Computed values

compound & space group & theory & remark & result & observed \\
\hline
NiCoO3 & R-3, No. 148 & r²SCAN & - & maximum local moment m_max 1.16 μ_B; saturation magnetization 0.27 T; absolute DOS spin polarization at E_F 100 %; min(E_non-FM) − E_FM 55 meV per magnetic atom & - \\
ScIrO4 & P2/c & r²SCAN & - & maximum local moment m_max 0.70 μ_B; saturation magnetization 0.00 T; absolute DOS spin polarization at E_F 0.00 %; min(E_non-FM) − E_FM -25 meV per magnetic atom & - \\
FeN & F-43m, No. 216 & r²SCAN & - & maximum local moment m_max 3.18 μ_B; saturation magnetization 0.00 T; min(E_non-FM) − E_FM -261 meV per magnetic atom & - \\
Pr2N & R-3m, No. 166 & r²SCAN & 4f moments left out & maximum local moment m_max 0.07 μ_B; saturation magnetization 0.11 T; absolute DOS spin polarization at E_F 14 % & - \\
antiperovskite Fe3NiN & - & r2SCAN+rVV10 & - & maximum local moment m_max 2.56 μ_B; saturation magnetization 1.95 T; absolute DOS spin polarization at E_F 71 %; min(E_non-FM) − E_FM 104 meV per magnetic atom & saturation moment per atom = 1.43 μB (powder) \\
CrHfTe4 & P2/m, No. 10 & r2SCAN+rVV10 & the magnetic order is undecided & maximum local moment m_max 3.03 μ_B; saturation magnetization 0.18 T; absolute DOS spin polarization at E_F 36 %; min(E_non-FM) − E_FM 1 meV per magnetic atom & - \\
PtAl35N36 & P3m1, No. 156 & r²SCAN & - & maximum local moment m_max 0.36 μ_B; saturation magnetization 0.02 T & - \\
NiTc3O8 & R-3m, No. 166 & r2SCAN+U+rVV10 & - & maximum local moment m_max 1.63 μ_B; saturation magnetization 0.00 T; absolute DOS spin polarization at E_F 0.00 %; min(E_non-FM) − E_FM -21 meV per magnetic atom & - \\
Bi7WSb24S48 & Cm, No. 8 & r2SCAN+rVV10 & the magnetic order is undecided & maximum local moment m_max 1.51 μ_B; saturation magnetization 0.02 T; min(E_non-FM) − E_FM -1 meV per magnetic atom & - \\
Ba11Sr4AgO16 & I4/mmm & r2SCAN0 & - & maximum local moment m_max 0.36 μ_B; saturation magnetization 0.00 T & - \\
MnNi5 & Cmmm & revTPSS & - & maximum local moment m_max 3.14 μ_B; saturation magnetization 1.15 T; absolute DOS spin polarization at E_F 31 %; min(E_non-FM) − E_FM 31 meV per magnetic atom & - \\
SrY7Mo8F48 & P-1, No. 2 & r2SCAN+U & the magnetic order is undecided & maximum local moment m_max 1.75 μ_B; saturation magnetization 0.11 T; absolute DOS spin polarization at E_F 100 %; min(E_non-FM) − E_FM -1 meV per magnetic atom & - \\
Cu3(AsO4)2 & P-1 & r²SCAN & - & maximum local moment m_max 0.69 μ_B; saturation magnetization 0.00 T; min(E_non-FM) − E_FM -21 meV per magnetic atom & - \\
NiAl8W7O32 & C2, No. 5 & r2SCAN+U & the magnetic order is undecided & maximum local moment m_max 1.67 μ_B; saturation magnetization 0.00 T; min(E_non-FM) − E_FM 0.0 meV per magnetic atom & - \\
Y16Mo15SbO48 & P-1, No. 2 & r2SCAN+U & - & maximum local moment m_max 1.69 μ_B; saturation magnetization 0.03 T; min(E_non-FM) − E_FM -55 meV per magnetic atom & - \\
NiIn15Te8S16 & Cm, No. 8 & HSEsol & the magnetic order is undecided & maximum local moment m_max 1.54 μ_B; saturation magnetization 0.00 T; min(E_non-FM) − E_FM -1 meV per magnetic atom & - \\
AgMg3Al4(HPO4)4(PO4)4·8H2O & P1 & r²SCAN & the magnetic order is undecided & maximum local moment m_max 0.55 μ_B; saturation magnetization 0.02 T; min(E_non-FM) − E_FM 0.0 meV per magnetic atom & - \\
YMnAl & Imma, No. 74 & r²SCAN & - & maximum local moment m_max 3.82 μ_B; saturation magnetization 0.00 T; absolute DOS spin polarization at E_F 0.00 %; min(E_non-FM) − E_FM -59 meV per magnetic atom & - \\
Y3Rh & Pnma, No. 62 & r²SCAN & - & maximum local moment m_max 0.05 μ_B; saturation magnetization 0.06 T; absolute DOS spin polarization at E_F 5 %; min(E_non-FM) − E_FM 8 meV per magnetic atom & - \\
Mg4Hg11CrSe16 & I-42m, No. 121 & r2SCAN+rVV10 & the magnetic order is undecided & maximum local moment m_max 3.42 μ_B; saturation magnetization 0.05 T; min(E_non-FM) − E_FM 1 meV per magnetic atom & - \\
L12 NiPt3 & Pm-3m & r²SCAN & - & maximum local moment m_max 1.08 μ_B; saturation magnetization 0.00 T; absolute DOS spin polarization at E_F 0.00 %; min(E_non-FM) − E_FM -24 meV per magnetic atom & - \\
orthorhombic DyFeO3 & - & r2SCANh & 4f moments left out & maximum local moment m_max 3.93 μ_B; saturation magnetization 0.00 T; min(E_non-FM) − E_FM -217 meV per magnetic atom & saturation magnetisation = 0.0128 T (orthoferrite, weak net moment of canted antiferromagnet) \\
BiZn15V16O48 & P1, No. 1 & r2SCAN+U & the magnetic order is undecided & maximum local moment m_max 1.44 μ_B; saturation magnetization 0.23 T; min(E_non-FM) − E_FM 0.0 meV per magnetic atom & - \\
Sc15In16VS48 & P1, No. 1 & LDA & the magnetic order is undecided & maximum local moment m_max 1.51 μ_B; saturation magnetization 0.01 T; min(E_non-FM) − E_FM 0.0 meV per magnetic atom & - \\